Calculated properties

Within DFT (r2SCAN), Mn2NiPd (P4/mmm) is found to have a volume per atom of 13.5 Å^3/atom.
Within DFT (PBEsol), Pb₂TeSeO₆ (Pm) (-1% [010] uniaxial strain) is found to have a volume per atom of 16.1 Å^3/atom.
Experiment gives ZrPtSi (Pnma) a volume of 16.17 Å³/atom (295 K, diffraction). Within DFT (r2SCAN), ZrPtSi (Pnma) is found to have a volume per atom of 16.4 Å^3/atom.
As measured, Bi (R-3m) has a volume of 35.39 Å³/atom (diffraction). Bi (I4₁/amd) was studied in PET-OMAD-S (machine-learned potential), where its volume per atom equals 32.3 Å^3/atom.
Within DFT (PBEsol), CoCuAl₂ (P4/mmm) is found to have a volume per atom of 12.1 Å^3/atom.
Within PET-OMAD-S (machine-learned potential), InGaN2 (P3m1) (+1.5% biaxial strain in the (11-20) plane) is found to have a volume per atom of 13.7 Å^3/atom.
Mg2SiGeO6 (R3) was studied in MACE-MPA-0 (machine-learned potential), where its volume per atom equals 9.6 Å^3/atom.
Within PET-OMAD-S (machine-learned potential), anticotunnite Cs₂Se is found to have a volume per atom of 42.3 Å^3/atom.
ZrGeSi₂O₈ (Pm) was studied in MACE-MPA-0 (machine-learned potential), where its volume per atom equals 9.7 Å^3/atom.
In the lab, unstrained ZnS (P63mc) shows a volume of 19.81 Å³/atom (diffraction). wurtzite ZnS (under biaxial strain of -1.6% in the (0001) plane) was studied in revPBE, where its volume per atom equals 20.1 Å^3/atom.
Within DFT (PBE), Ga₃B₃N₅As (Cm) (+2.4% [100] uniaxial strain) is found to have a volume per atom of 11.7 Å^3/atom.
Ga₂AlSb₃ (Cc) was studied in DFT (r2SCAN), where its volume per atom equals 29.1 Å^3/atom.
NaNbN₂ (R3̄m) (+1% [11̄00] uniaxial strain) was studied in MACE-MPA-0 (machine-learned potential), where its volume per atom equals 12.4 Å^3/atom.
Cd₂ZnS₂Se (P3m1) was studied in DFT (PBE), where its volume per atom equals 25.2 Å^3/atom.
Experiment gives ZrO2 (P21/c) a volume of 11.88 Å³/atom (diffraction). anatase-type ZrO₂ was studied in SevenNet-0 (machine-learned potential), where its volume per atom equals 14.9 Å^3/atom.
In experiments on Ta3Sn (Pm-3n), the volume is 18.36 Å³/atom (diffraction). Within MACE-MPA-0 (machine-learned potential), Ta3Sn (Pm-3n) is found to have a volume per atom of 18.6 Å^3/atom.